Computed values

1. 4H-SiC, titanium–oxygen defect pair (Ti<sub>Si</sub>–O<sub>i</sub>): hybrid DFT (HSE06) binding energy of the complex (Ti<sub>Si</sub><sup>0</sup> + O<sub>i</sub><sup>+</sup> → (Ti<sub>Si</sub>-O<sub>i</sub>)<sup>+</sup>, positive if bound) 0.85 eV, binding energy of the complex (Ti<sub>Si</sub><sup>0</sup> + O<sub>i</sub><sup>0</sup> → (Ti<sub>Si</sub>-O<sub>i</sub>)<sup>0</sup>, positive if bound) 1.15 eV, binding energy of the complex (Ti<sub>Si</sub><sup>0</sup> + O<sub>i</sub><sup>2-</sup> → (Ti<sub>Si</sub>-O<sub>i</sub>)<sup>2-</sup>, positive if bound) 1.01 eV
2. (001)-oriented HoPtAl surface in Pnma, top layer Ho, then Pt: DFT (r2SCAN) work function 3.30 eV
3. (011)-oriented SrZn<sub>2</sub> surface in Imma, top layer Zn, then Zn and Sr: DFT (r2SCAN) surface energy per unit area 0.81 J/m2
4. (110)-oriented Sr<sub>2</sub>CaSbN surface in P4/mmm, top layer a half layer of Sr, then CaSbN, from the bulk band edges: hybrid DFT (HSE06) (remark: The ionisation energy lies outside the usual range, so it may be wrong) E<sub>vac</sub> − E<sub>CBM</sub> 0.81 eV
5. Cu<sub>3</sub>Sb<sub>0.75</sub>Fe<sub>0.25</sub>S<sub>4</sub> in I-42m, randomly substituted solid solution: DFT (r2SCAN) cell volume per atom 18.9 A^3/atom
6. (001)-oriented La<sub>2</sub>BiCuS<sub>5</sub> surface in Pnma, top layer Cu, then S: DFT (r2SCAN) Δz of surface Cu (positive away from the slab center) -0.70 angstrom
7. alpha-SnSe: r²SCAN+rVV10 cell volume per atom 27.2 A^3/atom [experiment: SnSe (Fm-3m): volume 27.27 Å³/atom (diffraction)]
8. MgHg<sub>2</sub>Se<sub>3</sub> in Imm2, mercury interstitial: r²SCAN+rVV10 with HSE06 band edges (remark: further charges may be stable) transition level ε(2+/+) measured from the VBM 0.95 eV, transition level ε(2+/+) measured down from the CBM 0.02 eV, transition level ε(+/0) measured from the VBM 0.96 eV, transition level ε(+/0) measured down from the CBM 0.01 eV
9. (0001)-oriented WC-type WN surface, top layer a half layer of N, then W: DFT (r2SCAN) mean of the two principal surface stresses (tension positive) 1.7 N/m
10. RhSi in P21/c, (10-2) surface, ending in Si over Rh: DFT (r2SCAN) surface energy per unit area 1.46 J/m2
11. (110)-oriented Sc<sub>2</sub>Ni surface in Fd-3m, top layer Sc<sub>3</sub>Ni<sub>2</sub>, then Ni: DFT (r2SCAN) work function 3.13 eV
12. (101)-oriented chalcopyrite Ga<sub>2</sub>SbAs surface, top layer a half layer of Sb, then Ga, from the bulk band edges: hybrid DFT (HSE06) VBM depth below vacuum 4.67 eV
13. Gd3Y13O24 in C2, (110) surface, ending in O over GdO, from the bulk band edges: DFT (r2SCAN) E<sub>vac</sub> − E<sub>CBM</sub> 0.73 eV
14. (112)-oriented URhGa<sub>5</sub> surface in P4/mmm, top layer 2 Ga, then URhGa: DFT (r2SCAN) Δz of surface Ga (positive away from the slab center) 0.02 angstrom
15. (11-24)-oriented BiScMoO<sub>6</sub> surface in P-31c, top layer O, then O and BiScMoO<sub>2</sub>: DFT (r2SCAN) surface energy per unit area 0.50 J/m2
16. Zn<sub>0.9</sub>Mg<sub>0.1</sub>SiAs<sub>2</sub> in I-42d, randomly substituted solid solution: DFT (r2SCAN) mixing enthalpy 3.2 meV atom⁻¹, regular-solution interaction parameter 0.144 eV per shared site, mass density 4.59 g/cm3, excess volume over the linear Vegard interpolation between end members 0.0 %
17. Ti2Ni2GaSb in I-42d, Ge on Sb's site: hybrid DFT (HSE06) transition level ε(0/-) measured from the VBM 0.04 eV, transition level ε(0/-) measured down from the CBM 0.67 eV
18. Ca2BiO4 in Fd-3m, (111) surface, ending in 1.5 O (out of 4 O) over Bi, from the bulk band edges: hybrid DFT (HSE06) VBM depth below vacuum 5.01 eV
19. (001)-oriented CoB surface in Pnma, top layer CoB, then CoB: DFT (r2SCAN) Δz of surface Co (positive away from the slab center) -0.15 angstrom, Δz of surface B (positive away from the slab center) -0.11 angstrom
20. α-WB in I41/amd: DFT (r2SCAN) cell volume per atom 10.3 A^3/atom [experiment: volume 10.27 Å³/atom (diffraction)]
21. (10-12)-oriented YScAg<sub>2</sub>Sn<sub>2</sub> surface in P3m1, top layer a half layer of Ag, then Sn: DFT (r2SCAN) work function 4.19 eV
22. MgCuAs in P4/nmm, arsenic interstitial: r²SCAN with HSE06 band edges (remark: further charges may be stable) transition level ε(0/-) measured from the VBM 0.01 eV, transition level ε(0/-) measured down from the CBM 0.22 eV
23. Nb<sub>2</sub>Se<sub>9</sub> in P-1, phosphorus incorporated on the selenium sublattice, 2i position, fractional coordinates 0.08, 0.84, 0.17: r²SCAN+rVV10 with HSE06 band edges no-phonon line energy for hole trapping by the defect in charge state -1 0.83 eV, E<sub>rel</sub> (h⁺ capture at q = -1) 0.22 eV, mean energy of the phonons coupled to hole capture by a centre of charge -1 28 meV, lower limit of the Huang-Rhys parameter for hole capture at q = -1 7.6, classical hole capture barrier (q = -1) 0.43 eV, PL peak position for radiative hole capture by the -1 charge state 0.61 eV
24. Ge(TeO<sub>3</sub>)<sub>2</sub> in P2<sub>1</sub>/c, chlorine incorporated on the oxygen sublattice, crystallographic site 4e, x/a = 0.19, y/b = 0.09, z/c = 0.24: hybrid DFT (HSE06) transition level ε(+/0) measured from the VBM 3.23 eV, transition level ε(+/0) measured down from the CBM 2.15 eV, transition level ε(0/-) measured from the VBM 4.10 eV, transition level ε(0/-) measured down from the CBM 1.28 eV
25. Y<sub>3</sub>RhIn<sub>5</sub> in P-62m, neutral indium vacancy, 2d position, fractional coordinates 1/3, 2/3, 0.5, indium-rich environment: DFT (r2SCAN) unrelaxed defect formation energy 1.88 eV, net moment change 0.0 μB
26. c-In<sub>2</sub>O<sub>3</sub>, titanium–oxygen defect pair (Ti<sub>In</sub>–O<sub>i</sub>): hybrid DFT (HSE06) binding energy of the complex (Ti<sub>In</sub><sup>+</sup> + O<sub>i</sub><sup>+</sup> → (Ti<sub>In</sub>-O<sub>i</sub>)<sup>2+</sup>, positive if bound) 0.24 eV, binding energy of the complex (Ti<sub>In</sub><sup>+</sup> + O<sub>i</sub><sup>0</sup> → (Ti<sub>In</sub>-O<sub>i</sub>)<sup>+</sup>, positive if bound) 0.76 eV, binding energy of the complex (Ti<sub>In</sub><sup>+</sup> + O<sub>i</sub><sup>2-</sup> → (Ti<sub>In</sub>-O<sub>i</sub>)<sup>-</sup>, positive if bound) 1.32 eV
27. Hf2N2Se in P63/mmc, Se on N's site, in the growth that favours it most: r²SCAN with HSE06 band edges E<sub>f</sub>(q = +1, E<sub>F</sub> = E<sub>VBM</sub>) 1.95 eV, E<sub>f</sub>(q = 0, E<sub>F</sub> = E<sub>VBM</sub>) 3.40 eV
28. (11-20)-oriented delafossite AgInO<sub>2</sub> surface in R-3m, top layer AgInO<sub>2</sub>, then AgInO<sub>2</sub>: DFT (r2SCAN) mean of the two principal surface stresses (tension positive) 0.5 N/m
29. (010)-oriented Hg<sub>5</sub>O<sub>4</sub>Cl<sub>2</sub> surface in Ibam, top layer Hg, then HgO<sub>2</sub>, from the bulk band edges: hybrid DFT (HSE06) VBM depth below vacuum 6.67 eV
30. (001)-oriented infinite-layer CaCuO<sub>2</sub> surface, top layer a half layer of Ca, then CuO<sub>2</sub>: DFT (r2SCAN) (remark: The ionisation energy lies outside the usual range, so it may be wrong) Δz of surface Ca (positive away from the slab center) -0.39 angstrom
31. monoclinic HfO<sub>2</sub> in P2<sub>1</sub>/c, lutetium–tin defect pair (Lu<sub>Hf</sub>–Sn<sub>Hf</sub>): PBE0 transition level ε(+/0) measured from the VBM 0.65 eV, transition level ε(0/-) measured from the VBM 0.94 eV, transition level ε(-/3-) measured from the VBM 5.14 eV
32. Bi<sub>2</sub>(CO<sub>3</sub>)<sub>3</sub> in I2<sub>1</sub>3, neutral oxygen vacancy, Wyckoff position 24c at (0.0, 0.13, 0.27), O-rich limit: DFT (r2SCAN) ΔE<sub>f</sub> 3.84 eV